Calculated properties

DFT-PBEsol run on δ-caesium lead iodide (#62) finished: formation energy = -1.01 eV per atom [measured: formation enthalpy -538.9 kJ/mol (solution calorimetry in DMSO)]
vdW-DF3-opt2 run on CoGa3 (#136) finished: formation energy = -0.25 eV per atom [measured: formation enthalpy -117.6 kJ/mol (powder, 298 K, direct synthesis calorimetry)]
RPA run on cubic Laves phase MgCu2, at the r2SCAN geometry finished: formation energy = -0.13 eV per atom [measured: formation enthalpy -0.117 eV/atom (MgCu2 type (C15), 298 K)]
DFT-r2SCAN run on Fe4O5 (#63) finished: formation energy = -1.51 eV per atom
RPBE run on orthorhombic Ni4B3 finished: formation energy = -0.26 eV per atom [measured: formation enthalpy -179.1 kJ/mol (orthorhombic, 298 K)]
r2SCAN+D3 run on YCd4O(BO3)3 (#8) finished: formation energy = -2.27 eV per atom
PBE+D3 run on cubic yttrium(III) oxide (#206) finished: formation energy = -3.66 eV per atom [measured: formation enthalpy -1905 kJ/mol (C-type)]
r2SCAN+D4 run on delafossite CuFeO2 (R-3m) finished: formation energy = -1.25 eV per atom [measured: formation enthalpy -512.9 kJ/mol (298 K, Kubaschewski's thermochemical tables)]
HSEsol run on Tl3AsSe3 (R3m) finished: formation energy = -0.32 eV per atom
HSEsol run on aluminium hydride (#167) finished: formation energy = -0.07 eV per atom [measured: formation enthalpy -2.73 kcal/mol, or -0.0296 eV/atom (298 K)]
r2SCAN+rVV10 run on NaInTe2 (#140) finished: formation energy = -0.73 eV per atom
revTPSS run on alpha-NaVO3 (C2/c) finished: formation energy = -2.26 eV per atom [measured: formation enthalpy -1145 kJ/mol, or -2.373 eV/atom (monoclinic, 298 K)]
r2SCAN+D4 run on ZrSiO4 (I41/amd) finished: formation energy = -3.47 eV per atom [measured: formation enthalpy -2023.8 kJ/mol, or -3.4959 eV/atom (zircon, 298 K)]
PET-MAD (a learned potential that was trained on r2SCAN), at its own relaxed structure and not DFT's run on LaIr3 (#166) finished: formation energy = -0.53 eV per atom
HSE06+D3 run on AgI (F-43m) finished: formation energy = -0.27 eV per atom [measured: formation enthalpy -14.91 kcal/mol (zinc blende (γ))]
DFT-HSE06 run on alpha-SnO (P4/nmm) finished: formation energy = -1.22 eV per atom [measured: formation enthalpy -68.4 kcal/mol (single crystal, 298 K)]
r2SCAN+rVV10 run on Sc5Pb3 (#193) finished: formation energy = -0.61 eV per atom [measured: formation enthalpy -490 kJ/mol (give or take 0.03, by direct synthesis calorimetry)]
r2SCAN+D3 run on antifluorite disodium sulfide finished: formation energy = -1.31 eV per atom [measured: formation enthalpy -372 kJ/mol, or -1.29 eV/atom (cubic, 298 K)]
r2SCANh run on TlPbI3 (Cmcm) finished: formation energy = -0.79 eV per atom
LAK run on Ba3Bi2TeO9 (#165) finished: formation energy = -2.11 eV per atom
PBE+D3 run on Fe3P (I-4) finished: formation energy = -0.43 eV per atom [measured: formation enthalpy -39 kcal/mol, or -0.423 eV/atom (298 K)]
revPBE run on Sc3CrO6 (#148) finished: formation energy = -3.00 eV per atom
B3LYP run on PrNi5 (#191) finished: formation energy = -0.33 eV per atom [measured: formation enthalpy -160.6 kJ/mol, or -0.2774 eV/atom (CaCu5 type)]
rev-vdW-DF2 run on boron carbide (#8) finished: formation energy = -0.12 eV per atom [measured: B4C (R-3m): formation enthalpy -71.13 kJ/mol (298 K)]
DFT-PBEsol run on BaNd2ZnO5 (#140) finished: formation energy = -2.83 eV per atom
rVV10 run on ZnSO4·7H2O (P212121) finished: formation energy = -1.16 eV per atom [measured: formation enthalpy -3077 kJ/mol for ZnSO4(H2O)7 (orthorhombic)]
SCAN run on chromium trifluoride (#167) finished: formation energy = -3.18 eV per atom [measured: formation enthalpy -1147 kJ/mol, or -2.971 eV/atom (298.15 K, critical assessment of measured equilibria)]
r2SCAN, corrected for spin-orbit coupling run on rock-salt rubidium iodide (#225) finished: formation energy = -1.71 eV per atom [measured: formation enthalpy -80.6 kcal/mol (single crystal, 298 K)]
HSEsol run on RbPSe6 (Pca21) finished: formation energy = -0.40 eV per atom
BLYP run on Cs2HgSn3S8 (#19) (remark: it relaxed far from the starting structure) finished: formation energy = -0.61 eV per atom
rev-vdW-DF2 run on SrHI3O9 (#14) finished: formation energy = -0.97 eV per atom
DFT-r2SCAN run on Cu4O3 (I41/amd) finished: formation energy = -0.65 eV per atom